DFT results

Task: estimate the MACE-MPA-0 (machine-learned potential) result for Gd2Co2SiGe5 in Amm2.
Answer: ΔEf -0.56 eV atom⁻¹

Task: estimate the DFT (LDA) result for orthorhombic HgNa2BrCl3 in Amm2, orthorhombic.
Answer: ΔEf -1.48 eV atom⁻¹

Q: What does DFT-r2SCAN give for orthorhombic NiIrTa in Imm2, orthorhombic?
A: The ΔEf is -0.45 eV atom⁻¹.

Q: What does DFT-PBEsol give for tetragonal InZnRh2 in P4/mmm, tetragonal?
A: The ΔEf is -0.43 eV atom⁻¹.

Task: estimate the DFT-PBEsol result for YAg4In in F-43m.
Answer: ΔEf -0.27 eV atom⁻¹

Q: What does AM05 give for hexagonal Sn2Cu2Co in P-6m2, hexagonal?
A: The ΔEf is -0.11 eV atom⁻¹.

Q: What does AM05 give for tetragonal AuNbTiTa in P4mm, tetragonal (remark: doubtful: it includes the strain energy of another functional's geometry)?
A: The ΔEf is -0.16 eV atom⁻¹.

Q: What does WC give for Lu4SiGe3O14 in R-3m (remark: doubtful: it includes the strain energy of another functional's geometry)?
A: The ΔEf is -2.90 eV atom⁻¹.

Q: What does r2SCAN-L give for orthorhombic MgPt3 in Cmmm, orthorhombic?
A: The ΔEf is -0.54 eV atom⁻¹.
As measured, MgPt3 (Pm-3m) has a formation enthalpy of -178 kJ/mol (powder, 298 K, solution calorimetry in tin).

Q: What does DFT-r2SCAN give for monoclinic PbAlAg4Sr2Ge2 in C2, monoclinic?
A: The ΔEf is -0.32 eV atom⁻¹.

Task: estimate the BLYP result for monoclinic CuRhTi in C2/c, monoclinic.
Answer: ΔEf -0.52 eV atom⁻¹

Task: estimate the DFT-PBEsol result for tetragonal PdMoZr4 in P4/mmm, tetragonal.
Answer: ΔEf -0.24 eV atom⁻¹

Task: estimate the DFT-HSE06 result for triclinic Cd8S2Te3Se3 in P1, triclinic.
Answer: ΔEf -0.70 eV atom⁻¹

Task: estimate the DFT-r2SCAN result for monoclinic AlInO3 in P21/m, monoclinic.
Answer: ΔEf -2.53 eV atom⁻¹

Task: estimate the mBEEF result for rhombohedral NiSrSi2 in R3m, rhombohedral.
Answer: ΔEf -0.43 eV atom⁻¹

Task: estimate the DFT-r2SCAN result for trigonal RbCsSeF6 in P3m1, trigonal.
Answer: ΔEf -2.40 eV atom⁻¹